SrPd2Si2 (I4/mmm): theory against experiment

Lattice constant c
- experiment: 9.876 Å (X-ray powder diffraction)
- experiment: 9.88 Å
- calculated, GGA-PBEsol: 9.952 Å
- calculated, r²SCAN: 9.979 Å

Lattice constant a
- experiment: 4.31 Å (X-ray powder diffraction)
- calculated, GGA-PBEsol: 4.267 Å
- calculated, r²SCAN: 4.308 Å